In experiments on unstrained BaTiO3 (P4mm), the volume is 12.86 Å³/atom (diffraction). Calculations on tetragonal barium metatitanate (-1.2% uniaxial strain along [110]) with vdW-DF-C09 yield a volume of 12.7 Å³ per atom.
With PET-MAD-S 1.6 (machine-learned potential), we obtain for Ti8SnGeN4O2 (Imm2) (-3.6% biaxial strain in the (001) plane, other dimensions held) an elastic strain energy of 41.51 meV/atom and an average of the two in-plane principal stresses (tension taken as positive) of -17.41 GPa.
With DFT-PBEsol, we obtain for B$_{3}$AlSb$_{4}$ (#38) (remark: without LO-TO splitting) a top zone-centre optical mode of 576 cm-1.
With DFT (r2SCAN), we obtain for an ultrathin sheet of SnS$_{2}$ (stannic sulfide) (+2% biaxial strain in its plane) a mean nearest-neighbour (NN) spacing of 2.595 Å, a thickness between the outermost atoms of 2.874 Å, a shortest bond length from S to its first coordination sphere of 2.595 Å and a longest center-to-vertex distance in the S coordination polyhedron of 2.595 Å.
Calculations on Zn$_{3}$Cd$_{3}$Se$_{5}$Te (#156) with MS-PBEl yield a volume of 27.2 Å³ per atom.
Calculations on CaSO (#44) with r2SCAN+D3(BJ)-ATM yield a ΔE$_{f}$ of -1.97 eV/atom.
With HSE12s, we obtain for the cesium yttrium sulfide CsYS$_{2}$ (#194) a theoretical minimum direct band gap of 3.789 eV.
Calculations on CaTaO3 (I4/mcm) with DFT (r2SCAN) yield a ΔE$_{f}$ of -3.08 eV/atom.
Calculations on the potassium magnesium bismuth chloride KMgBiCl$_{6}$ (#149) (at 3 GPa) with PBEsol+D3(BJ) yield a volume of 25.0 Å³ per atom.
With DFT-PBEsol, we obtain for the copper rhodium fluoride Cu$_{2}$RhF$_{6}$ (#148) a magnetic moment of 0.11 μB/atom.
Calculations on monoclinic zirconium(IV) oxide (#14) (-1.5% uniaxial strain along [001]) with MACE-MPA-0+D3(BJ) (machine-learned potential) yield an elastic strain energy of 1.349 meV/atom and a uniaxial stress (tension positive) of -2.343 GPa.
With PET-OMat-S (machine-learned potential), we obtain for NdAuIn$_{3}$ intermetallic (#107) an elastic stiffness c44 of 3.42 GPa and a ν (Hill average) of 0.422.
With DFT-PBEsol, we obtain for BaIrF$_{6}$ (barium hexafluoroiridate(IV)) (#166) (+3% uniaxial strain along [11-20], other dimensions held) a magnetic moment of 0.12 μB/atom.
With r2SCAN+D3(BJ), we obtain for C$_{8}$H$_{14}$O$_{6}$Te$_{2}$ (#2) (remark: doubtful) a directionally averaged hole effective mass (harmonic mean) of 2.627 m₀.
Calculations on the titanium hafnium tantalum oxide TiHf$_{2}$TaO$_{8}$ (#21) with DFT-PBEsol (remark: not the ground state) yield a ΔE$_{f}$ of -3.20 eV/atom.
With WC, we obtain for Cs3ScF6 (Fm-3m) a volume of 21.8 Å³ per atom.
With PET-MAD-S 1.6+D3(BJ) (machine-learned potential), we obtain for double perovskite NbLa$_{2}$LiO$_{6}$ (-0.5% uniaxial strain along [001]) an elastic strain energy of 0.155 meV/atom and a uniaxial stress (tension positive) of -0.781 GPa.
With PBEsol+DMFT, we obtain for the nickel aluminum sulfide NiAl$_{2}$S$_{4}$ (#12) (remark: not the ground state) a largest paramagnetic-state d-shell local moment at long times of 0.903 μB and a max. instantaneous d moment of 1.255 μB.
Calculations on K$_{2}$N$_{2}$Cl (#12) (+2.25% uniaxial strain along [100]) with DFT (r2SCAN) yield a density of states N(E) averaged over approximately E$_{F}$ ± 0.2 eV of 0.539 states/eV per atom, an elastic strain energy of 0.735 meV/atom and a uniaxial stress (tension positive) of 0.470 GPa.
With TPSS, we obtain for V2InO6 (C2/m) a magnetic moment of 0.11 μB/atom.
With DFT (r2SCAN), we obtain for HfMg$_{2}$GeO$_{6}$ (#146) (+2.4% uniaxial strain along [0001]) a directionally averaged hole effective mass (harmonic mean) of 1.561 m₀, an elastic strain energy of 3.972 meV/atom and a uniaxial stress (tension positive) of 5.379 GPa.
Calculations on the barium lanthanum iron sulfide BaLa$_{2}$FeS$_{5}$ (#140) (spins ferromagnetic) with vdW-DF yield a magnetic moment of 0.44 μB/atom.
Calculations on MoMnGe (P-62m) with mBEEF yield a density of states N(E) averaged over approximately E$_{F}$ ± 0.2 eV of 0.888 states/eV per atom, a degree of spin polarisation around E$_{F}$ of -13.85 % and a maximum local spin moment of 3.243 μB.
Calculations on Ta7Mo (Pmmm) with MACE-MPA-0 (machine-learned potential) yield an isotropic shear modulus μ (Hill approximation) of 45.12 GPa, a VRH Young's modulus of 126.6 GPa, a ν (Hill average) of 0.403, a polycrystalline P-wave velocity of 4.187 km s⁻¹, a transverse elastic wave velocity in the polycrystal of 1.689 km s⁻¹ and a Debye temperature Θ$_{D}$ from the average sound velocity of 217.8 K.